Simulation summary

r2SCAN+U run on orthorhombic Co3O4 (cobaltosic oxide) [Cmmm, No. 65] finished: maximum magnetic moment on an individual atom = 2.39 μ_B, μ_0M_s = 0.00 T, modulus of the electron spin polarization P(EF) = 0.0 %, lowest energy among non-FM spin configurations, referenced to FM = -5 meV per magnetic atom; vs experiment: Co3O4 (normal spinel, Fd-3m): ordered moment 3.02 μB (for Co)